{"compound": "Ba2RuSnO6", "space_group": "P4/mmm, no. 123", "method": "revTPSS", "remark": "not the ground state", "near-Fermi-level density of states (DOS, window half-width ≈ 0.2 eV) [states/eV per atom]": 0.258, "largest on-site spin moment [Bohr magnetons]": 1.412}
{"compound": "ordered AlTe0.5Se0.5", "space_group": "R3m, no. 160", "method": "LDA", "lowest q = 0 optical phonon frequency ν_opt (minus sign if imaginary) [cm-1]": 53.66}
{"compound": "Li3LaBi2", "space_group": "P-3m1", "method": "r2SCAN+D3(BJ)-ATM", "remark": "without LO-TO splitting", "highest optical phonon frequency at Γ [cm-1]": 357}
{"compound": "W3MoO12", "space_group": "P4", "system": "-0.75% biaxial strain in the (001) plane", "method": "PBE", "remark": "without LO-TO splitting", "highest optical phonon frequency at Γ [cm-1]": 1032}
{"compound": "CdBe4S3Se2", "space_group": "R3m, no. 160", "method": "r2SCAN", "CBM effective mass [mₑ]": 0.50}
{"compound": "PbSnNb2O6", "space_group": "P4/mmm, no. 123", "system": "(100) biaxial strain, ε = +0.8%", "method": "MACE-MPA-0 (machine-learned potential)", "strain-induced change in total energy [meV atom⁻¹]": 1.509, "average in-plane stress (σ_xx + σ_yy)/2 (tensile > 0) [GPa]": 2.154}
{"compound": "PdAuAl4", "space_group": "R-3m", "system": "at 2.5 GPa", "method": "PBE", "volumetric strain [%]": -2.191}
{"compound": "ordered Zr0.5Hf0.5S2", "space_group": "P-4m2, no. 115", "method": "PBE", "calculated band-gap energy [eV]": 0.83}
{"compound": "ordered Ba0.5Sr0.5TiO3", "space_group": "Amm2, no. 38", "system": "pressurized to 8 GPa", "method": "PBEsol", "unit cell dimension a [Å]": 7.761, "cell parameter along the b axis [Å]": 5.490, "c-axis length [Å]": 5.490, "crystallographic density D_x [g/cm3]": 5.916, "average distance from each atom to its closest neighbor [Å]": 2.089, "d_min(Sr–first shell) [Å]": 2.702}
{"compound": "wurtzite InN", "space_group": "P63mc", "system": "+1.5% biaxial strain in the (0001) plane", "method": "PET-OMAD-S (machine-learned potential)", "atomic volume [A^3/atom]": 15.8, "expt.": "unstrained InN (P63mc): volume = 15.39 Å³/atom (diffraction)"}
{"compound": "Mg6ZnO7", "space_group": "R-3m, no. 166", "system": "(10-10) biaxial strain, ε = -1.5%", "method": "PET-MAD-S 1.6 (machine-learned potential)", "atomic volume [A^3/atom]": 9.1}
{"compound": "ordered Si0.5Ge0.5", "space_group": "Imm2, no. 44", "method": "LDA", "atomic volume [A^3/atom]": 20.6}